Computed values

DFT (LDA) run on TiSiC2 (space group P3m1), at 3 GPa finished: computed E_gap = 1.01 eV
DD-RSH-CAM run on In2SSe2 (space group Cm, monoclinic) finished: computed E_gap = 1.45 eV
DFT-HSE06 run on Sc3Ru3BP2 (space group P-62m, hexagonal) finished: computed E_gap = 0.00 eV
mBJ run on Mg4Se3Te (space group Cm, monoclinic), +1% [010] uniaxial strain finished: computed E_gap = 3.29 eV
TM run on LaIrP (space group P6_3/mmc, hexagonal) finished: computed E_gap = 0.00 eV; vs observed: LaIrP (I41md): band gap 0 eV (a metal, no gap)
evGW0@r²SCAN run on Be2Zn3S4Se (space group I-4m2), +2.4% shear strain between [100] and [001] finished: computed E_gap = 4.25 eV
DD-r²SCANH run on WAlO4 (space group C2/m) finished: computed E_gap = 2.86 eV
HSE12s run on Pd6In3Hf2Ga (space group Cmmm, orthorhombic) finished: computed E_gap = 0.00 eV
r²SCANh+SOC run on LuSbO4 (space group C2/m, monoclinic) finished: computed E_gap = 4.09 eV
DFT-HSE06 run on MnFeB2 (space group Amm2, orthorhombic), +3% (001) biaxial strain finished: computed E_gap = 0.00 eV
DFT (LDA) run on B3As2Sb (space group Imm2, orthorhombic), ε_biax = +2.4% in the (010) plane, all other strains zero finished: computed E_gap = 0.90 eV
DD-RSH-CAM+SOC run on Zn2SnSiP4 (space group I-4, tetragonal) finished: computed E_gap = 1.96 eV
DFT-HSE06 run on HfCoNiSi3 (space group R3m), at 2 GPa finished: computed E_gap = 0.00 eV
PBEsol+SOC run on Mn3PtC (space group P-4m2) finished: computed E_gap = 0.00 eV
DFT-HSE06 run on VCo2Zn (space group P4/mmm, tetragonal) finished: computed E_gap = 0.00 eV
DFT-HSE06 run on Mg4SnC2Sb (space group P-6m2, hexagonal) finished: computed E_gap = 0.00 eV
DFT-HSE06 run on VWCN (space group P3m1, trigonal), +0.8% [11-20] uniaxial strain finished: computed E_gap = 0.00 eV
DFT-HSE06 run on CdZrZn (space group P4/nmm, tetragonal) finished: computed E_gap = 0.00 eV
DFT-HSE06 run on CaZn3O4 (space group R3m, rhombohedral) finished: computed E_gap = 2.66 eV
DFT-r2SCAN run on Hf4AlC2Te (space group P-6m2, hexagonal) finished: computed E_gap = 0.00 eV
DFT-HSE06 run on BaCuSiGe2 (space group I4mm, tetragonal) finished: computed E_gap = 0.00 eV
TPSSh run on r-boron nitride (space group R3m, rhombohedral), -3% [11-20] uniaxial strain finished: computed E_gap = 4.91 eV; vs observed: unstrained BN (3-layer polytype, R3m): optical gap 5.95 eV (8 K, micro-photoluminescence)
r²SCAN+D3(BJ) run on SnWMoS6 (space group Cm, monoclinic), +1% [010] uniaxial strain finished: computed E_gap = 0.51 eV
DFT-HSE06 run on trimagnesium dinitride (Mg3N2) (space group R-3c, rhombohedral), at a pressure of 4 GPa finished: computed E_gap = 2.54 eV; vs observed: Mg3N2 (Ia-3) at ambient pressure: band gap 2.8 eV
HSEsol run on Sn4PbGeSi2 (space group Cm, monoclinic), ε_biax = +3% in the (001) plane, all other strains zero finished: computed E_gap = 0.00 eV
HISS run on YRhNi (space group Imma, orthorhombic) finished: computed E_gap = 0.00 eV
DD-RSH-CAM run on Sr4SnTe5 (space group I4/mmm) finished: computed E_gap = 1.21 eV
TASK run on zircon dysprosium orthovanadate finished: computed E_gap = 0.00 eV; vs observed: band gap 3.65 eV (powder, diffuse reflectance)
DFT-HSE06 run on Ta2GaC MAX phase (space group P6_3/mmc, hexagonal), +2.4% [1-100] uniaxial strain finished: computed E_gap = 0.00 eV
TM run on GaAl6BN8 (space group P-4m2) finished: computed E_gap = 3.19 eV
DD-RSH-CAM+SOC run on InAl4P4As (space group R3m, rhombohedral) finished: computed E_gap = 1.97 eV
DFT-HSE06 run on Zr3N2 (space group R-3m, rhombohedral), at a pressure of 3 GPa finished: computed E_gap = 0.00 eV